Simulation summary

Compound, Symmetry, System, experiment, Method, Remark, Result
PbCaHfSnO₆, "F4̄3m, #216", -, -, MACE-MPA-0+D3(BJ) (machine-learned potential), -, wavenumber of the lowest-lying optical phonon at the Brillouin zone centre (negative if imaginary) -208.4 cm-1
barium cobalt zirconium oxide BaCo₂ZrO₆, "P4/mmm, #123", -, -, DFT-PBEsol, doubtful, mean density of states in a window of roughly ±0.2 eV centred on EF 0.509 states/eV per atom
GaAl2NAs2, P3m1, -, -, PET-OMAD-S (machine-learned potential), -, K0 86 GPa
FeSi-type RuSi, "P2₁3, #198", -, RuSi (phase not stated): formation enthalpy = -0.347 eV/atom (298 K), revPBE, doubtful: it includes the strain energy of another functional's geometry, formation energy from the elements -0.59 eV atom⁻¹
CaYPS, "P4/mmm, #123", -2.4% biaxial strain in the (100) plane, -, MACE-MPA-0 (machine-learned potential), -, "energy relative to the unstrained structure 11.99 meV atom⁻¹; average in-plane normal stress (+ tensile, − compressive) -3.612 GPa"
Al₄PAs₂Sb, "Amm2, #38", -, -, PBE+D3(BJ), -, electron band mass 0.21 m₀
tin germanide SnGe, "I4̄m2, #119", -0.5% biaxial strain in the (110) plane, -, PET-OMAD-S (machine-learned potential), -, "energy relative to the unstrained structure 0.391 meV atom⁻¹; average in-plane normal stress (+ tensile, − compressive) -0.560 GPa"
cadmium titanium nitride CdTiN₂, "R3̄m, #166", -, -, revPBE, -, hole effective mass (harmonic mean over directions) 0.326 m₀
MnFe3, P4/mmm, +3% biaxial strain in the (100) plane, -, DFT-r2SCAN, -, net spin moment 1.90 μ_B/atom
TaSbSe₅, "I4mm, #107", -, -, DFT-PBEsol, -, cell volume per atom 44.6 Å³ per atom
D019 Ti3Ga, P63/mmc, +0.75% uniaxial strain along [11-20], unstrained Ti3Ga (P63/mmc): volume = 16.54 Å³/atom (diffraction), AM05, -, cell volume per atom 15.8 Å³ per atom
Pt3NiS4, R3m, -, -, rev-vdW-DF2, -, mean density of states in a window of roughly ±0.2 eV centred on EF 0.574 states/eV per atom
Na₂Be₂AsSb, "P6̄m2, #187", -, -, SCAN, -, formation energy from the elements -0.34 eV atom⁻¹
Ru-Ni-Al compound RuNiAl₂, "P4/mmm, #123", -1% uniaxial strain along [100], -, DFT-PBEsol, -, lattice parameter c 5.689 angstrom; theoretical density 7.112 g/cc; average distance from each atom to its closest neighbor 2.530 angstrom; d_min(Ni–first shell) 2.529 angstrom; distance from Ni to its farthest first-shell neighbor 2.982 angstrom; average Poisson strain 0.307 %
GaAl2P3, Cm, -, -, DFT-PBE, -, lattice parameter along the a axis 20.17 angstrom; b 3.887 angstrom; lattice parameter c 6.386 angstrom; theoretical density 2.873 g/cc; average distance from each atom to its closest neighbor 2.380 angstrom; β angle of the conventional unit cell 90.01 deg
ZrSiC₂, "P3m1, #156", -, -, PET-OMat-S (machine-learned potential), -, GH 40.85 GPa; Hill-averaged Young's modulus 112.7 GPa; single-crystal elastic constant C11 271.1 GPa; single-crystal elastic constant C12 91.71 GPa; single-crystal elastic constant C13 87.43 GPa; single-crystal elastic constant C33 323.5 GPa
cubic diamond (C), -, -, "volume = 5.67 Å³/atom (313 K, diffraction)", DFT-r2SCAN, -, cell volume per atom 5.6 Å³ per atom
KCo₂SbAs, "I4mm, #107", -0.75% uniaxial strain along [001], -, PET-OMat-S (machine-learned potential), -, cell volume per atom 21.5 Å³ per atom
Au3Cu, Pm-3m, "+1.5% biaxial strain in the (001) plane, other dimensions held", -, DFT-PBE, without LO-TO splitting, highest-frequency Γ mode without LO–TO splitting 140 cm-1
Mg2Zn3O5, Imm2, -, -, SevenNet-0 (machine-learned potential), without LO-TO splitting, highest-frequency Γ mode without LO–TO splitting 554 cm-1
Mg-Sn compound MgSn₃, "Cmmm, #65", -, -, revTPSS, -, theoretical band gap 0.00 eV
SnSi2, P-3m1, -, -, MACE-MPA-0 (machine-learned potential), -, cell volume per atom 24.7 Å³ per atom
trigonal Se, "P3₂21, #154", at 2 GPa, Se (P3221) at ambient pressure: smallest direct gap = 1.95 eV (at an unstated temperature), PBE+D3(BJ), -, theoretical minimum direct band gap 0.267 eV
rubidium potassium calcium fluoride RbKCa₂F₆, "Fm3̄m, #225", -, -, HSE06@PBE, -, theoretical minimum direct band gap 8.389 eV
rubidium zinc arsenide RbZn₄As₃, "P4/mmm, #123", -1.6% uniaxial strain along [110], -, rev-vdW-DF2, -, energy relative to the unstrained structure 0.030 meV atom⁻¹; uniaxial tensile stress (negative in compression) -0.627 GPa
lithium zinc oxide LiZn₂O₃, "C2/c, #15", -0.8% uniaxial strain along [010], -, DFT-r2SCAN, -, lattice parameter along the a axis 5.182 angstrom; b 8.768 angstrom; lattice parameter c 9.738 angstrom; theoretical density 5.640 g/cc; average distance from each atom to its closest neighbor 2.040 angstrom; d_min(Li–first shell) 2.095 angstrom
Cs₂FCl, "R3̄m, #166", -, -, DFT-PBE, -, electron band mass 0.42 m₀
titanium zinc lead carbide Ti₄ZnPbC₂, "P6̄m2, #187", -2% uniaxial strain along [11-20], -, DFT-PBE, -, energy relative to the unstrained structure 4.750 meV atom⁻¹; uniaxial tensile stress (negative in compression) -5.110 GPa
InPO₄, "P3₁21, #152", -, -, DFT-PBEsol, -, electron band mass 0.49 m₀
GaSb2BN4, Pmm2, -, -, rev-vdW-DF2, -, cell volume per atom 14.4 Å³ per atom
SiGe, R3m, -0.5% biaxial strain in the (0001) plane, -, GW (G0W0@PBE), -, theoretical minimum direct band gap 0.861 eV
InGaPAs, "R3m, #160", -, -, DFT-r2SCAN, -, theoretical band gap 0.75 eV